Calculated properties

PBE0@PBE gives KLiH2Se2 [P-4m2] a calculated energy gap of 4.05 eV.
HSE06@PBE gives Ga<sub>2</sub>AlN<sub>3</sub> (gallium aluminum nitride) [Cm, No. 8] (biaxially strained by -0.75% in the (001) plane) a calculated energy gap of 3.96 eV. When Ga2AlN3 (alloy, P63mc) is measured, the band gap is 4.09 eV (film, photoluminescence peak).
DFT-PBEsol gives Pb<sub>6</sub>S<sub>5</sub>Se [C2/m, No. 12] (external pressure of 4 GPa) a calculated energy gap of 0.00 eV.
HSE06@PBE gives CdZnNb<sub>2</sub>Se<sub>7</sub> (cadmium zinc niobium selenide) [C2, No. 5] a calculated energy gap of 1.13 eV.
revPBE gives SnGeO<sub>4</sub> [P2/c, No. 13] (biaxially strained by +2% in the (001) plane) a calculated energy gap of 1.01 eV.
HSE06@PBE predicts that Sn2S3O12 [R-3] (-2% biaxial strain in the (0001) plane) has a calculated energy gap of 4.32 eV.
DFT-PBE predicts that In<sub>4</sub>NP<sub>2</sub>Sb [P-4m2, No. 115] (sheared by +6.75% between the [001] and [100] axes) has a calculated energy gap of 0.00 eV.
GW (G0W0@PBE) gives 3C-SiC [F-43m] (-2% biaxial strain in the (111) plane) a calculated energy gap of 2.03 eV. When unstrained SiC (3C, F-43m) is measured, the band gap is 2.36 eV (298 K).
r2SCANh predicts that In<sub>3</sub>P<sub>2</sub>As [Imm2, No. 44] has a calculated energy gap of 0.99 eV.
WC gives Co8SiGe3 [P-6m2] (at 7.5 GPa) a calculated energy gap of 0.00 eV.
TPSS predicts that HfTaNb<sub>4</sub>N<sub>6</sub> (hafnium tantalum niobium nitride) [P3m1, No. 156] has a calculated energy gap of 0.00 eV.
PBE+rVV10L predicts that CuInSn2P4 [I-4] (-1.2% uniaxial strain along [001]) has a calculated energy gap of 0.22 eV.